Within DFT-PBEsol, rock-salt BaS (Fm-3m, no. 225) (-1% (001) biaxial strain) is found to have a Poisson's ratio (Hill average) of 0.270, a longitudinal speed of sound in a polycrystal of 4.388 km/s, a transverse speed of sound in a polycrystal of 2.462 km/s and an elastic Debye temperature of 258.7 K. Within DFT-PBEsol, A15 V3Pt is found to have a Poisson's ratio (Hill average) of 0.307, a longitudinal speed of sound in a polycrystal of 5.965 km/s, a transverse speed of sound in a polycrystal of 3.145 km/s and an elastic Debye temperature of 440.7 K. Within DFT (LDA), KF (Fm-3m) is found to have a Poisson's ratio (Hill average) of 0.294, a longitudinal speed of sound in a polycrystal of 5.097 km/s, a transverse speed of sound in a polycrystal of 2.754 km/s and an elastic Debye temperature of 353.9 K. Measurements on it find a Poisson's ratio of 0.28, a longitudinal speed of sound of 4.641 km/s (298 K), a transverse speed of sound of 2.587 km/s (298 K) and a Debye temperature of 336 K (from elastic constants at 4.2 K). Within PET-OMAD-S (machine-learned potential), NaCl-type LiBr is found to have a Poisson's ratio (Hill average) of 0.237, a longitudinal speed of sound in a polycrystal of 3.894 km/s, a transverse speed of sound in a polycrystal of 2.287 km/s and an elastic Debye temperature of 279.0 K. When it is measured, the Poisson's ratio is 0.256 (298 K, isotropic value quoted from compiled elastic data), the longitudinal speed of sound is 3.62 km/s (at 298 K), the transverse speed of sound is 2.072 km/s (isotropic speed) and the Debye temperature is 274 K (NaCl structure, from elastic constants, near 0 K). Within DFT-PBEsol, NbO (Pm-3m) (at 1.5 GPa) is found to have a Poisson's ratio (Hill average) of 0.256, a longitudinal speed of sound in a polycrystal of 8.074 km/s, a transverse speed of sound in a polycrystal of 4.621 km/s and an elastic Debye temperature of 664.4 K. Experiment gives NbO (ordered defect NaCl, Pm-3m) at ambient pressure a Debye temperature of 657 K (calorimetric, extrapolated to 0 K). Within DFT (r2SCAN), thallium chloride (TlCl) (Fm-3m, no. 225) (lattice fixed to that of CsCl) is found to have a Poisson's ratio (Hill average) of 0.232. In the lab, unstrained TlCl (CsCl type, Pm-3m) shows a Poisson's ratio of 0.33 (300 K, Hill average from single-crystal constants, ultrasonic pulse). Within DFT-PBE, rock-salt AgBr (Fm-3m) is found to have a Poisson's ratio (Hill average) of 0.397, a longitudinal speed of sound in a polycrystal of 2.837 km/s, a transverse speed of sound in a polycrystal of 1.172 km/s and an elastic Debye temperature of 135.2 K. Measurements on it find a Poisson's ratio of 0.399 (rock salt, single crystal, 300 K, Hill average of measured single-crystal constants, ultrasonic pulse), a longitudinal speed of sound of 3.06 km/s (low temperature, LA phonon velocity near zone centre) and a Debye temperature of 150 K. Within DFT-PBEsol, B1 SrO is found to have a Poisson's ratio (Hill average) of 0.238, a longitudinal speed of sound in a polycrystal of 5.835 km/s, a transverse speed of sound in a polycrystal of 3.420 km/s and an elastic Debye temperature of 439.7 K. In experiments on SrO (Fm-3m), the Poisson's ratio is 0.212 (300 K, Hill average of single-crystal elastic constants), the longitudinal speed of sound is 5.77 km/s (rock salt, polycrystal), the transverse speed of sound is 3.43 km/s (rock salt, single crystal, 300 K, Hill average from single-crystal constants, ultrasonic pulse) and the Debye temperature is 446 K (rock salt, calorimetric, from very high temperature heat capacity). TiPtSi (F-43m) was studied in DFT-PBEsol, where its Poisson's ratio (Hill average) equals 0.320, its longitudinal speed of sound in a polycrystal equals 5.554 km/s, its transverse speed of sound in a polycrystal equals 2.860 km/s and its elastic Debye temperature equals 373.9 K. antifluorite K2PtCl6 was studied in DFT-PBEsol, where its Poisson's ratio (Hill average) equals 0.277, its longitudinal speed of sound in a polycrystal equals 2.771 km/s, its transverse speed of sound in a polycrystal equals 1.540 km/s and its elastic Debye temperature equals 173.6 K. rock-salt BaO was studied in DFT-PBEsol, where its Poisson's ratio (Hill average) equals 0.288, its longitudinal speed of sound in a polycrystal equals 4.615 km/s, its transverse speed of sound in a polycrystal equals 2.516 km/s and its elastic Debye temperature equals 303.2 K. As measured, it has a Poisson's ratio of 0.256 (rock salt, single crystal, 298 K, Hill average from single-crystal constants, ultrasonic pulse), a longitudinal speed of sound of 4.528 km/s (rock salt, 296 K, adiabatic, Hill average of single-crystal constants, ultrasonic pulse), a transverse speed of sound of 2.473 km/s (rock salt, 280 K, adiabatic, Hill average of single-crystal constants, ultrasonic pulse) and a Debye temperature of 297 K (rock salt, 296 K, from elastic constants, Hill average of single-crystal constants). B1 TiC was studied in DFT-PBEsol, where its Poisson's ratio (Hill average) equals 0.215, its longitudinal speed of sound in a polycrystal equals 10.18 km/s, its transverse speed of sound in a polycrystal equals 6.133 km/s, its elastic Debye temperature equals 940.7 K and its mean Fermi velocity equals 5.643 10⁵ m/s. Experimentally, it has a Poisson's ratio of 0.191 (NaCl type, 293 K), a longitudinal speed of sound of 10.12 km/s (ceramic, ultrasonic pulse-echo), a transverse speed of sound of 6.1 km/s (ceramic, 96% dense, pulse-echo ultrasonic) and a Debye temperature of 845 K (calorimetric, per gram-atom of alloy, low-temperature heat capacity). ScPt2 intermetallic (Fd-3m, no. 227) was studied in DFT (LDA), where its Poisson's ratio (Hill average) equals 0.303, its longitudinal speed of sound in a polycrystal equals 4.920 km/s, its transverse speed of sound in a polycrystal equals 2.616 km/s and its elastic Debye temperature equals 340.8 K. B1 LaP was studied in DFT-PBEsol, where its Poisson's ratio (Hill average) equals 0.253, its longitudinal speed of sound in a polycrystal equals 5.143 km/s, its transverse speed of sound in a polycrystal equals 2.958 km/s and its elastic Debye temperature equals 327.3 K. Within PET-OMAD-S (machine-learned potential), half-Heusler ScNiBi is found to have a Poisson's ratio (Hill average) of 0.243, a longitudinal speed of sound in a polycrystal of 4.377 km/s, a transverse speed of sound in a polycrystal of 2.550 km/s and an elastic Debye temperature of 312.8 K. Within DFT-PBEsol, zinc-blende CuBr (pressurized to 2 GPa) is found to have a Poisson's ratio (Hill average) of 0.417, a longitudinal speed of sound in a polycrystal of 3.776 km/s, a transverse speed of sound in a polycrystal of 1.425 km/s and an elastic Debye temperature of 174.1 K. Experimentally, CuBr (F-43m) at ambient pressure has a longitudinal speed of sound of 3.33 km/s (single crystal, low temperature, resonant Brillouin scattering) and a Debye temperature of 163 K (from elastic constants, from the elastic constants measured by Hanson et al.).